Benchmark for TbRh2Ge2 (I4/mmm)

### Net moment
| source | value | notes |
|---|---|---|
| MVS | 1.255 μB/atom | calculated |
| PBEsol+SOC | 1.169 μB/atom | calculated |
| LDA+U | 1.24 μB/atom | calculated |
| r2SCAN | 1.238 μB/atom | calculated |
| PBEsol | 1.185 μB/atom | calculated |
| lab | 1.76 μB | saturation moment per atom, in a saturating field, 1.5 K, extraction magnetometry |

### Volume
| source | value | notes |
|---|---|---|
| r2SCAN | 17.4 Å³/atom | calculated |
| MACE-MPA-0 (machine-learned potential) | 17.79 Å³/atom | calculated |
| PBEsol | 17.13 Å³/atom | calculated |
| lab | 17.43 Å³/atom | diffraction |

### Lattice constant a
| source | value | notes |
|---|---|---|
| PBEsol | 4.085 Å | calculated |
| lab | 4.118 Å | CeAl2Ga2 type |
| lab | 4.114 Å | diffraction |

### Lattice constant c
| source | value | notes |
|---|---|---|
| PBEsol | 10.27 Å | calculated |
| lab | 10.3 Å | diffraction |